{"compound": "ordered Hf0.5Ti0.5SeTe", "space_group": "P3m1, no. 156", "system": "-1.5% biaxial strain in the (0001) plane", "method": "PBE+D3(BJ)", "volume [Å³/atom]": 24.1}
{"compound": "Mn2Ni2N", "space_group": "Cmmm, no. 65", "system": "at 12 GPa", "method": "PBE", "volume [Å³/atom]": 10.1}
{"compound": "Ta3VO10", "space_group": "Pm, no. 6", "system": "-0.8% biaxial strain in the (001) plane", "method": "r2SCAN", "volume [Å³/atom]": 13.3}
{"compound": "PdNiGe2", "space_group": "Pmn21, no. 31", "method": "PBEsol", "volume [Å³/atom]": 14.5}
{"compound": "B-Ta2O5", "space_group": "C2/c, no. 15", "method": "PBEsol", "volume [Å³/atom]": 12.0, "observed": "Ta2O5 (Pmmm): volume = 12.73 Å³/atom (diffraction)"}
{"compound": "LaScTa2O8", "space_group": "Cm", "method": "PBEsol", "volume [Å³/atom]": 13.3}
{"compound": "ordered CdS0.5Se0.5", "space_group": "R3m, no. 160", "method": "PBE", "volume [Å³/atom]": 28.3}
{"compound": "Ag", "space_group": "Fm-3m, no. 225", "system": "+2% uniaxial strain along [001]", "method": "SCC-DFTB (tight binding)", "volume [Å³/atom]": 19.3, "observed": "unstrained Ag (Fm-3m): volume = 17.06 Å³/atom (diffraction)"}
{"compound": "ordered Na3Ga0.5Al0.5F6", "space_group": "R-3m, no. 166", "method": "PBEsol", "volume [Å³/atom]": 12.9}
{"compound": "CuInO2", "space_group": "P4mm, no. 99", "method": "PBEsol", "volume [Å³/atom]": 12.1, "observed": "CuInO2 (R-3m): volume = 13.60 Å³/atom (diffraction)"}
{"compound": "beta-Cu2P2O7", "space_group": "C2/m", "system": "at 6 GPa", "method": "SevenNet-l3i5 (machine-learned potential)", "volume [Å³/atom]": 10.7, "observed": "Cu2P2O7 (C2/m) at ambient pressure: volume = 10.91 Å³/atom (diffraction)"}
{"compound": "Mo2S3Se", "space_group": "P-3m1", "method": "MACE-MPA-0+D3(BJ) (machine-learned potential)", "volume [Å³/atom]": 18.4}
{"compound": "Hf2V3N5", "space_group": "R-3m, no. 166", "system": "-0.8% biaxial strain in the (0001) plane", "method": "SevenNet-l3i5 (machine-learned potential)", "volume [Å³/atom]": 9.8}
{"compound": "Sr2ScTaO6", "space_group": "C2/c, no. 15", "system": "+0.5% biaxial strain in the (001) plane", "method": "MACE-MPA-0 (machine-learned potential)", "volume [Å³/atom]": 13.6}
{"compound": "ordered Sn0.2Ge0.1Si0.7", "space_group": "R3m, no. 160", "method": "SCAN", "remark": "doubtful: the cell isn't fully relaxed", "volume [Å³/atom]": 22.9}
{"compound": "SnCdTe2", "space_group": "R-3m", "method": "LDA", "volume [Å³/atom]": 28.4}
{"compound": "double perovskite Ba2YNbO6", "method": "PBE", "volume [Å³/atom]": 15.4, "observed": "volume = 14.99 Å³/atom (diffraction)"}
{"compound": "CrMoO6", "space_group": "P4mm", "method": "r2SCAN", "remark": "doubtful: it relaxed to a cell whose proportions differ from the given one's by over 8%", "volume [Å³/atom]": 13.7}
{"compound": "Ag2S", "space_group": "Pn-3m, no. 224", "method": "WC", "volume [Å³/atom]": 25.4, "observed": "Ag2S (P21/c): volume = 18.90 Å³/atom (diffraction)"}
{"compound": "Pd8SiGe3", "space_group": "P-6m2", "method": "SevenNet-l3i5 (machine-learned potential)", "volume [Å³/atom]": 15.2}
{"compound": "In5GaP6", "space_group": "P-4m2", "method": "PBEsol", "volume [Å³/atom]": 24.4}
{"compound": "MgCoO2", "space_group": "Pmc21, no. 26", "system": "-0.75% biaxial strain in the (001) plane", "method": "rigid-ion Morse (force field)", "volume [Å³/atom]": 12.0}
{"compound": "K2CdSe2O6", "space_group": "R-3m, no. 166", "method": "MACE-MPA-0 (machine-learned potential)", "volume [Å³/atom]": 17.2, "observed": "volume = 16.14 Å³/atom (298 K, diffraction)"}
{"compound": "alpha-MoTe2", "system": "+0.5% uniaxial strain along [11-20]", "method": "r2SCAN+rVV10", "volume [Å³/atom]": 25.9, "observed": "unstrained MoTe2 (P63/mmc): volume = 24.96 Å³/atom (diffraction)"}
{"compound": "Sb2Te3", "space_group": "R-3m", "system": "+1.5% uniaxial strain along [11-20]", "method": "PET-OMAD-S+D3(BJ) (machine-learned potential)", "volume [Å³/atom]": 29.7, "observed": "unstrained Sb2Te3 (R-3m): volume = 31.24 Å³/atom (diffraction)"}
{"compound": "Cd2Mg2S3Te", "space_group": "Pmmm", "method": "LDA", "volume [Å³/atom]": 20.4}
{"compound": "Ca2AsF", "space_group": "P-3m1, no. 164", "method": "PET-MAD-S 1.6 (machine-learned potential)", "volume [Å³/atom]": 23.8}
{"compound": "Hf3ZrCN3", "space_group": "Pm, no. 6", "system": "+2.4% uniaxial strain along [100]", "method": "PET-OMAD-S (machine-learned potential)", "volume [Å³/atom]": 11.9}
{"compound": "CuGaSe2", "space_group": "P3m1, no. 156", "method": "PBE", "volume [Å³/atom]": 23.0, "observed": "CuGaSe2 (I-42d): volume = 21.76 Å³/atom (293 K, diffraction)"}
{"compound": "Be5Pd", "space_group": "F-43m", "system": "-1% biaxial strain in the (110) plane", "method": "PBE", "volume [Å³/atom]": 8.8}
{"compound": "Fe3NiB2", "space_group": "Fmm2, no. 42", "system": "-1% biaxial strain in the (001) plane", "method": "PET-OMat-S (machine-learned potential)", "volume [Å³/atom]": 8.9}
{"compound": "Mg4TiSiO8", "space_group": "P3m1, no. 156", "method": "PET-OMAD-S (machine-learned potential)", "volume [Å³/atom]": 10.9}